Simulation summary

Calculations on ordered AgIn$_{0.5}$Ga$_{0.5}$Se$_{2}$ in No. 82 with HSE06 yield a calculated direct band gap of 1.159 eV. Experimentally, AgIn0.5Ga0.5Se2 (alloy, I-42d) has a band gap of 1.4 eV (optical transmission edge).
Calculations on Cs2AgTaSe4 in Fddd (-1% uniaxial strain along [010]) with PBEsol yield an average volume per atom of 34 Å³ per atom.
With r²SCAN, we obtain for SrCa$_{2}$Si in No. 123 an average volume per atom of 35 Å³ per atom.
Calculations on MoCu$_{6}$Zn in No. 123 with PBEsol yield an average volume per atom of 12 Å³ per atom.
Calculations on ordered GaSe$_{0.5}$S$_{0.5}$ in No. 156 (+1.5% axial strain along [1$\bar{1}$00] at fixed cross-section) with LDA yield a strain energy of 1.542 meV/atom and a longitudinal stress in uniaxial tension (+) or compression (−) of 1.596 GPa.
With WC, we obtain for potassium manganese hydride (K₂MnH₅) in P4/mmm (remark: not the ground state) a magnetic moment of 0.0 μ_B/atom.
With r²SCAN+D3(BJ)-ATM, we obtain for FrRb$_{2}$TaO$_{4}$ in No. 121 ((001) plane strained biaxially by +2%, remaining dimensions unchanged) (remark: without LO-TO splitting) a highest-frequency Γ mode without LO–TO splitting of 825 1/cm.
Calculations on MgZr$_{2}$Rh in No. 99 (ε_[110] = +0.5%, uniaxial) with r²SCAN yield a cell length a of 3.259 Å, a lattice parameter c of 7.422 Å, a density of 6.524 g/cm^3, a mean nearest-neighbour (NN) spacing of 2.847 Å, a shortest Zr–X distance (X in the first shell) of 2.744 Å and a largest Zr–ligand distance in the first coordination shell of 3.821 Å.
Calculations on Pt2CuZn in Pmmm with HSE06 (remark: without LO-TO splitting) yield a highest-frequency Γ mode without LO–TO splitting of 217 1/cm.
Calculations on SrZrO$_{2}$Se in No. 99 with PBEsol yield a C$_{13}$ of 70.66 GPa, a C$_{33}$ of 93.60 GPa, a C$_{44}$ of 23.67 GPa, a Hill-averaged Poisson ratio of 0.323, a longitudinal wave velocity of the polycrystalline aggregate of 5.306 km/s and an aggregate shear-wave velocity V$_{S}$ of 2.715 km/s.
With r²SCAN-L, we obtain for FeAl2Si in P63/mmc a DOS within ~0.2 eV of E$_{F}$ of 0.329 states/eV per atom.
With PET-MAD-S 1.6 (machine-learned potential), we obtain for BC8 elemental silicon an average volume per atom of 18 Å³ per atom. In the lab, it shows a volume of 18.26 Å³/atom (diffraction).